Calculated properties

Q: What does r²SCAN give for MnFe$_{2}$Co$_{2}$ (R$\bar{3}$m, No. 166)?
A: The largest atomic moment is 3.39 μB, the magnetisation is 2.48 T, the size of the spin polarisation at Fermi level is 8 % and the lead of parallel spins over the best other order is 182 meV per magnetic atom.

Task: estimate the r2SCAN+rVV10 result for Cd5Mn3I16 (C2).
Answer: largest atomic moment 4.55 μB, magnetisation 0.00 T and lead of parallel spins over the best other order -2 meV per magnetic atom

Q: What does r²SCAN give for TcCo2RuP2 (Pmn21)?
A: The largest atomic moment is 0.99 μB, the magnetisation is 0.51 T, the size of the spin polarisation at Fermi level is 72 % and the lead of parallel spins over the best other order is 23 meV per magnetic atom.

Q: What does r2SCAN+rVV10 give for CsFeSbBr6 (P-1) (remark: the magnetic order is undecided)?
A: The largest atomic moment is 3.58 μB, the magnetisation is 0.15 T and the lead of parallel spins over the best other order is 0.0 meV per magnetic atom.

Task: estimate the r2SCAN+rVV10 result for TlEuI$_{3}$ (Cmcm, No. 63) (remark: the magnetic order is undecided).
Answer: largest atomic moment 6.92 μB, magnetisation 0.40 T and lead of parallel spins over the best other order 0.0 meV per magnetic atom

Q: What does r²SCAN give for Cu$_{2}$Hf$_{3}$F$_{15}$ (P2/m, No. 10)?
A: The largest atomic moment is 0.42 μB, the magnetisation is 0.03 T, the size of the spin polarisation at Fermi level is 100 % and the lead of parallel spins over the best other order is 0.0 meV per magnetic atom.

Q: What does HSE give for Li$_{2}$AlCrO$_{4}$ (R$\bar{3}$m, No. 166)?
A: The largest atomic moment is 2.39 μB, the magnetisation is 0.00 T and the lead of parallel spins over the best other order is -112 meV per magnetic atom.

Task: estimate the r²SCAN result for CaLaV2O6 (Imm2).
Answer: largest atomic moment 1.09 μB, magnetisation 0.00 T, size of the spin polarisation at Fermi level 0.0 % and lead of parallel spins over the best other order -22 meV per magnetic atom

Q: What does r²SCAN give for Rb$_{2}$CuO$_{2}$ (I4/mmm, No. 139) (remark: the magnetic order is undecided)?
A: The largest atomic moment is 0.41 μB and the magnetisation is 0.00 T.

Q: What does r²SCAN give for KFe$_{2}$F$_{7}$ (I4/mmm, No. 139)?
A: The largest atomic moment is 3.78 μB, the magnetisation is 0.00 T and the lead of parallel spins over the best other order is -122 meV per magnetic atom.

Q: What does r2SCAN+U give for vanadium dichloride (VCl$_{2}$) (Fd$\bar{3}$m, No. 227)?
A: The largest atomic moment is 2.49 μB, the magnetisation is 0.00 T and the lead of parallel spins over the best other order is -25 meV per magnetic atom.

Q: What does r²SCAN give for Fe4AlGe3 (R3)?
A: The largest atomic moment is 2.12 μB, the magnetisation is 0.84 T, the size of the spin polarisation at Fermi level is 35 % and the lead of parallel spins over the best other order is 18 meV per magnetic atom.

Task: estimate the r²SCAN result for Gd2NF3 (Pmc21) (remark: the magnetic order is undecided).
Answer: largest atomic moment 6.86 μB, magnetisation 0.00 T and lead of parallel spins over the best other order 0.0 meV per magnetic atom

Task: estimate the PBE+U result for vanadium(III) oxyfluoride (VOF) (Pmn2$_{1}$, No. 31).
Answer: largest atomic moment 1.52 μB, magnetisation 0.68 T and lead of parallel spins over the best other order 3 meV per magnetic atom

Task: estimate the r2SCAN+U result for CoSbF$_{6}$ (R$\bar{3}$, No. 148).
Answer: largest atomic moment 2.57 μB, magnetisation 0.00 T and lead of parallel spins over the best other order -1.5 meV per magnetic atom

Q: What does r2SCAN+U give for manganese dioxide (MnO$_{2}$) (C2/m, No. 12)?
A: The largest atomic moment is 2.70 μB, the magnetisation is 0.69 T and the lead of parallel spins over the best other order is -15 meV per magnetic atom.
Experiment gives MnO2 (P42/mnm) an ordered moment of 2.34 μB (for Mn).